10H-SiC [P3m1] by HSE => calculated minimum direct band gap 4.155 eV; vs measured: SiC (3C, F-43m): smallest direct gap = 6.0 eV (298 K)
chalcopyrite MgGeP$_{2}$ by GW (G0W0 from r2SCAN) => calculated minimum direct band gap 2.142 eV; vs measured: MgGeP2 (sphalerite, F-43m): band gap = 2.0 eV
3R-MoSe$_{2}$, +2.4% (0001) biaxial strain by DD-RSH-CAM => calculated minimum direct band gap 1.596 eV; vs measured: unstrained MoSe2 (P63/mmc): smallest direct gap = 1.47 eV (single crystal, optical absorption)
KTaF$_{6}$ [R-3m, rhombohedral] by HSE => calculated minimum direct band gap 8.445 eV
ordered In$_{0.25}$Al$_{0.75}$As$_{0.25}$Sb$_{0.75}$ [Cm, monoclinic], P = 3 GPa by GW (G0W0 from HSE06) => calculated minimum direct band gap 1.431 eV
VPtGa [F-43m, cubic] by B1WC => calculated minimum direct band gap 1.226 eV
B2BrI5 [Pm] by r2SCAN+D3(BJ) => calculated minimum direct band gap 3.160 eV
post-perovskite CaSnO$_{3}$ by HSE => calculated minimum direct band gap 4.328 eV
Pb$_{3}$Sc$_{4}$O$_{9}$ [R-3, rhombohedral], constrained to the Ba$_{3}$Sc$_{4}$O$_{9}$ lattice by M06-SX => calculated minimum direct band gap 3.681 eV
ZnIr$_{2}$Te$_{4}$ [Fd-3m, cubic] by LDA (VWN) => calculated minimum direct band gap 0.422 eV
ordered In$_{0.75}$Ga$_{0.25}$Se$_{0.75}$S$_{0.25}$ [Cm, monoclinic] by HSE06+D3(BJ) => calculated minimum direct band gap 1.352 eV, hole eff. mass (directional harmonic avg.) 0.272 m_0, polycrystalline shear modulus in the Voigt-Reuss-Hill approximation 19.55 GPa, Hill Young's modulus E$_{H}$ 49.25 GPa, polycrystalline Poisson's ratio ν (Hill average) 0.260
F [P63/m], at 4 GPa by r2SCAN+D3(BJ) (remark: doubtful: two programs disagree under rVV10) => calculated minimum direct band gap 3.942 eV
SrSiF [R-3m, rhombohedral] by r²SCAN => calculated minimum direct band gap 1.395 eV
ordered AlP$_{0.4}$As$_{0.2}$Sb$_{0.4}$ [R3m, rhombohedral] by DFT-LDA => calculated minimum direct band gap 0.548 eV
Zn3In2O6 [R3m] by mBJ => calculated minimum direct band gap 2.241 eV; vs measured: Zn3In2O6 (lamellar, wurtzite-type ZnO slabs interspersed with InO3 lamella, R-3m): band gap = 2.6 eV
ordered Ga$_{0.5}$Al$_{0.5}$N [I-42d, tetragonal] by optB88-vdW => calculated minimum direct band gap 3.104 eV